{"formula": "monoclinic VFe2Se3", "sg": "No. 11", "xc": "DFT-HSE06", "computed smallest direct band-gap energy E_g,dir [eV]": 0.63}
{"formula": "tetragonal Nb2Si3Sb", "sg": "No. 99", "xc": "DFT-PBEsol", "atomic volume [Å³ per atom]": 16.6}
{"formula": "cubic Pd2Y2O7", "sg": "No. 227", "xc": "DFT-r2SCAN", "magnetization M [Bohr magnetons per atom]": 0.00}
{"formula": "orthorhombic CeBa2O4", "sg": "No. 55", "xc": "DFT-HSE06", "frequency of the highest optical mode at Γ calculated with the HSE06 hybrid functional, neglecting LO–TO splitting [cm⁻¹]": 568, "IR intensity of the strongest mode (HSE06) [km/mol per formula unit]": 1771, "total IR intensity per unit volume (HSE06) [km/mol per Å³]": 45.73, "HSE06 IR intensity ratio I_max/ΣI [%]": 30, "HSE06 frequency of the most intense IR mode [cm⁻¹]": 202}
{"formula": "TlTaS3", "sg": "Pnma", "xc": "r2SCAN+rVV10", "atomic volume [Å³ per atom]": 23.0, "experiment": "volume 22.97 Å³/atom (diffraction)"}
{"formula": "ThGe4S6", "sg": "P-1", "case": "(100) surface", "xc": "r2SCAN+rVV10", "VBM depth below vacuum [eV]": 5.61}
{"formula": "ScNb2N2", "sg": "P-3m1", "xc": "r2SCAN+D4", "formation energy per atom [eV atom⁻¹]": -1.48}
{"formula": "trigonal SnInAu2Pt2Th2", "sg": "No. 164", "xc": "DFT-PBEsol", "mass density [g/cm^3]": 14.11, "energy relative to the most stable decomposition products [meV atom⁻¹]": 38, "N(E_F) [per eV per atom]": 0.85}
{"formula": "InS", "sg": "Fm-3m", "xc": "DFT-r2SCAN", "magnetization M [Bohr magnetons per atom]": 0.00}
{"formula": "Sc3Se4", "sg": "Cmmm", "xc": "DFT-r2SCAN", "bulk modulus B_0 [GPa]": 66}
{"formula": "In2Al3BiSb4", "sg": "R3m", "xc": "HSE06+D3", "formation energy per atom [eV atom⁻¹]": -0.10}
{"formula": "ZnMnS2", "sg": "P-4m2", "xc": "DFT-r2SCAN", "magnetization M [Bohr magnetons per atom]": 0.00}
{"formula": "cubic PdLi2Si", "sg": "No. 216", "case": "(111) face", "xc": "DFT-r2SCAN", "surface formation energy [J/m2]": 0.74}
{"formula": "orthorhombic Sn3SeS2", "sg": "No. 62", "xc": "r2SCAN+rVV10", "atomic volume [Å³ per atom]": 25.5}
{"formula": "tetragonal indium pyrosilicate", "sg": "No. 92", "xc": "DFT-r2SCAN", "formation energy per atom [eV atom⁻¹]": -2.46}
{"formula": "Pt7Te2Se6", "sg": "P-3m1", "xc": "rev-vdW-DF2", "magnetization M [Bohr magnetons per atom]": 0.00}